Within r2SCAN meta-GGA, tetragonal Pd-Pt-Ni compound Pd₂Pt₃Ni₂ [I4mm] (in the unit cell of Co₂Pt₃Ni₂) is found to have a net magnetic moment μ of 0.38 μB/atom.
trigonal Rh-Ni-Cu compound Rh₃Ni₂Cu [P3m1] was studied in DFT-LDA, where its net magnetic moment μ equals 0.30 μB/atom.
Within r²SCAN+rVV10, tetragonal NiSr₂SeO₆ [I4/m] (remark: not the ground state) is found to have a net magnetic moment μ of 0.20 μB/atom.
Within mBEEF, tetragonal Co-Cu-Al compound Co₂CuAl [P4/mmm] is found to have a net magnetic moment μ of 0.54 μB/atom.
CoPt2Ni5 [I4/mmm] was studied in DFT (PBEsol), where its net magnetic moment μ equals 0.69 μB/atom.
monoclinic molybdenum(IV) bromide (MoBr₄) [C2/m] was studied in rVV10, where its net magnetic moment μ equals 0.20 μB/atom.
cubic CrCaO₃ was studied in SCAN+rVV10 (remark: not the ground state), where its net magnetic moment μ equals 0.40 μB/atom.
Within DFT (PBEsol), trigonal europium cadmium phosphide (EuCd₂P₂) [P-3m1] is found to have a net magnetic moment μ of 1.40 μB/atom. In experiments on it, the saturation moment per atom is 1.38 μB (trigonal CaAl2Si2-type, 1.8 K, magnetometry).
Within DFT (PBEsol), rhombohedral sodium manganese chloride (Na₂Mn₃Cl₈) [R-3m] (magnetic configuration: parallel) is found to have a net magnetic moment μ of 1.15 μB/atom.
Within HSE06 hybrid DFT, hexagonal gadolinium(III) oxide [P-3m1] (+1.6% (11-20) biaxial strain, out-of-plane dimension fixed) is found to have a net magnetic moment μ of 2.80 μB/atom.
Within DFT (PBEsol), trigonal strontium ruthenium iron oxide (Sr₃RuFe₂O₉) [P-3m1] ((11-20) in-plane biaxial strain of +1%) is found to have a net magnetic moment μ of 0.65 μB/atom.
Within r2SCAN meta-GGA, trigonal lanthanum rhodium oxide (LaRh₂O₆) [P-31m] ((10-10) in-plane biaxial strain of +1.2%) is found to have a net magnetic moment μ of 0.33 μB/atom.
tetragonal Fe-Ga-Al compound Fe₆GaAl [P4/mmm] was studied in rMS-RPBEl, where its net magnetic moment μ equals 1.77 μB/atom.
Within HSE06 hybrid DFT, MnFeCo3Ni3 [Cccm] (+2% biaxial strain in the (001) plane) is found to have a net magnetic moment μ of 1.90 μB/atom.
orthorhombic barium nickel oxide (Ba₃Ni₂O₅) [Cmmm] was studied in r2SCAN meta-GGA, where its net magnetic moment μ equals 0.09 μB/atom.
Within DFT (PBE), Hf9Fe6CoIn14 [Fm-3m] is found to have a net magnetic moment μ of 0.00 μB/atom.